Simulation summary

SevenNet-l3i5 (machine-learned potential) run on BaCdAu2Zn (F222) finished: elastic constant C44 = 12.78 GPa, Poisson's ratio (Hill average) = 0.399, longitudinal speed of sound in a polycrystal = 2.570 km/s, transverse speed of sound in a polycrystal = 1.053 km/s, elastic Debye temperature = 120.7 K
DFT (PBEsol) run on In5ScN6 (P3m1, no. 156) (remark: doubtful: the gap is so narrow that the bands may be inverted) finished: hole mass (harmonic mean over directions) = 0.203 m_e
HISS+SOC run on BiNiLa (F-43m, no. 216), +2.4% shear, axes [001] and [110] (remark: without LO-TO splitting) finished: highest zone-center phonon frequency = 141 cm-1
HISS run on YSF (Pnma) finished: calculated band gap = 4.7 eV
PET-OMat-S (machine-learned potential) run on CuRu2NbTa2 (P4mm, no. 99) (remark: doubtful: it relaxed to a cell whose proportions differ from the given one's by over 8%; without LO-TO splitting) finished: highest zone-center phonon frequency = 198 cm-1
hybrid DFT (HSE06) run on Tl2Ga2AlN5 (R3m) finished: calculated smallest direct gap = 0.363 eV, hole mass (harmonic mean over directions) = 0.235 m_e
vdW-DF run on SrZnO2 (strontium zincate) (R-3m, no. 166) finished: volume = 20 Å³/atom; vs experimental value: SrZnO2 (Pnma): volume 13.90 Å³/atom (diffraction)
DFT (r2SCAN) run on CuIr2Y2 (Immm, no. 71) finished: electron-phonon coupling constant λ = 0.484, electrons' mean free path at 300 K = 5.133 nm
SOGGA11 run on SnGeSiO6 (P312, no. 149) finished: lowest optical phonon at the zone centre (negative if imaginary) = 199.7 cm⁻¹
SevenNet-l3i5 (machine-learned potential) run on RhIrZrMg (F-43m, no. 216) finished: formation energy = -0.8 eV/atom
MACE-MPA-0 (machine-learned potential) run on AuZn5 (P-62m), -0.5% biaxial strain in the (0001) plane finished: lowest optical phonon at the zone centre (negative if imaginary) = 57.66 cm⁻¹
DFT (PBEsol) run on Li2Ag2SeS (Pm) finished: volume = 18 Å³/atom
LAK run on Cu5W (R32, no. 155) finished: calculated band gap = 0.0 eV
MACE-MPA-0 (machine-learned potential) run on Cu4ZrIn (F-43m, no. 216) finished: bulk modulus = 118 GPa
r2SCAN+rVV10 run on TiSeTe (P3m1, no. 156) finished: lowest optical phonon at the zone centre (negative if imaginary) = 107.7 cm⁻¹
PET-OMAD-S (machine-learned potential) run on Pt6SiGe3 (C2/m, no. 12) finished: volume = 16 Å³/atom